compound, symmetry, system, measured, theory, remark, result
tetragonal Hf₂RhZn, P4/mmm, -, -, PBEsol+DMFT, -, largest lasting magnetic moment of any d shell in the paramagnetic regime 0.068 μ_B; largest instantaneous d-shell magnetic moment 1.229 μ_B; quasiparticle mass enhancement factor m*/mb 1.037
CsGaS2, C2, -, -, PBEsol, -, εs 7.7
monoclinic WZrSi₂, P2₁/m, -, -, optPBE-vdW, -, mean atomic volume 16.2 Å^3/atom
tetragonal TiPdIrAu, I4̄m2, -, -, WC, -, DOS near EF (about ±0.2 eV) 0.474 states/eV per atom; avg. Fermi velocity vF 4.362 10⁵ m/s
monoclinic TaTiGe₂Si₂, C2/m, -, -, r²SCAN+SOC, -, DOS near EF (about ±0.2 eV) 0.451 states/eV per atom
monoclinic CuAu₃F₈, C2/m, -, -, r²SCAN+rVV10, -, mean atomic volume 14.0 Å^3/atom
ZrSi, Cmcm, -, "ZrSi (phase not stated): band gap = 0 eV (metallic, no gap)", optB88-vdW, -, calculated band gap 0.00 eV
monoclinic Mg₃HfTi₂N₆, C2/m, -, -, PET-OMat-S (machine-learned potential), without LO-TO splitting, ω_max(Γ) 683 cm^-1
monoclinic Mg₂Zn₂Se₃Te, Cm, -, -, r²SCAN+SOC, -, mean atomic volume 22.5 Å^3/atom
B3 beryllium telluride, -, +0.75% shear strain between [110] and [001], "BeTe (F-43m): highest zone-centre phonon = 461 cm⁻¹ (film, Raman scattering)", GFN1-xTB (tight binding), without LO-TO splitting, ω_max(Γ) 631 cm^-1
SrS3, Aea2, on the lattice of BaS3, -, SOGGA, without LO-TO splitting, ω_max(Γ) 471 cm^-1
Mo4Pt3Ag, Cmm2, -, -, PBEsol, without LO-TO splitting, ω_max(Γ) 235 cm^-1
hexagonal argentous fluoride, P6₃/mmc, -2.4% biaxial strain in the (0001) plane, -, PBEsol, -, DOS near EF (about ±0.2 eV) 0.284 states/eV per atom; avg. Fermi velocity vF 1.396 10⁵ m/s; strain energy 3.503 meV/atom; avg. in-plane stress (+ = tension) -1.888 GPa
hexagonal Zr₂MoB₆, P6/mmm, -, -, r²SCAN, -, DOS near EF (about ±0.2 eV) 0.385 states/eV per atom
tetragonal NaKS, P4/nmm, -, -, PBEsol, without LO-TO splitting, ω_max(Γ) 253 cm^-1
hexagonal Nb₄VCN₄, P6̄m2, -, -, r²SCAN, -, formation enthalpy -1.09 eV per atom
rhombohedral Pb₃Mg₂S₃Se₂, R3m, -, -, r²SCANh+SOC, -, calculated band gap 0.90 eV
monoclinic Ag₄TiTe₂S₂, C2, -, -, PET-OMat-S (machine-learned potential), -, mean atomic volume 26.1 Å^3/atom
tetragonal HfZrH₄, P4/mmm, -, -, PET-OMAD-S (machine-learned potential), -, mean atomic volume 8.7 Å^3/atom
rhombohedral SrZrN₂, R3̄m, -, -, HSE06, doubtful: it includes the strain energy of another functional's geometry, formation enthalpy -1.40 eV per atom
Rb2InH5, I4mm, -, -, HSE06, -, calculated smallest direct gap 2.564 eV; harmonic average of the effective mass of holes over crystal directions 1.072 m₀
rhombohedral ZnInAsSe, R3m, -, -, PBEsol, -, elastic modulus C44 22.76 GPa; polycrystalline Poisson's ratio ν (Hill average) 0.303; longitudinal wave velocity of the polycrystalline aggregate 4.117 km/s; transverse acoustic velocity vT in polycrystalline form 2.187 km/s; Debye temperature from elastic constants 247.3 K
rhombohedral lithium zinc nitride, R3m, -, -, PET-OMat-S (machine-learned potential), -, isotropic shear modulus μ (Hill approximation) 22.58 GPa; Hill Young's modulus EH 58.56 GPa; elastic modulus C11 75.21 GPa; elastic modulus C12 42.24 GPa; elastic modulus C13 18.22 GPa; elastic modulus C33 126.6 GPa
Si, C2/m, "+2% uniaxial strain along [100], other dimensions held", -, spline MEAM (force field), -, strain energy 3.842 meV/atom; uniaxial stress σ (positive in tension) 3.074 GPa
Ag5Al, P4/mmm, -1.5% uniaxial strain along [100], -, PBEsol, -, mean atomic volume 16.3 Å^3/atom
tetragonal ScTa₂Al₄, I4/mmm, -, -, PBEsol, -, DOS near EF (about ±0.2 eV) 0.413 states/eV per atom; isotropic shear modulus μ (Hill approximation) 86.09 GPa; Hill Young's modulus EH 211.5 GPa; elastic modulus C11 211.2 GPa; elastic modulus C12 104.5 GPa; elastic modulus C13 69.84 GPa
rhombohedral Na₂ScInBr₆, R3, -, -, r²SCAN+SOC, -, formation enthalpy -1.74 eV per atom
cubic Cs₂RbIrH₆, Fm3̄m, -, -, r²SCAN, doubtful, harmonic average of the effective mass of holes over crystal directions 8.302 m₀
CaCu2SiS4, I-42m, +0.8% uniaxial strain along [100], -, LDA, -, lowest zone-center optical phonon frequency (negative if imaginary) 53.73 cm^-1
tetragonal Zr₂GeSnO₈, I4̄, -, -, PBEsol, doubtful: the cell is unstable against strain in DFT, elastic modulus C11 221.7 GPa; elastic modulus C12 331.9 GPa; elastic modulus C13 120.8 GPa; elastic modulus C33 311.2 GPa; elastic modulus C44 6.88 GPa
rhombohedral NiAlH₆, R3̄, -, -, HSE06, -, DOS near EF (about ±0.2 eV) 0.128 states/eV per atom
tetragonal Fr₂SbIBr₄, I4mm, -, -, MS0, -, formation enthalpy -1.32 eV per atom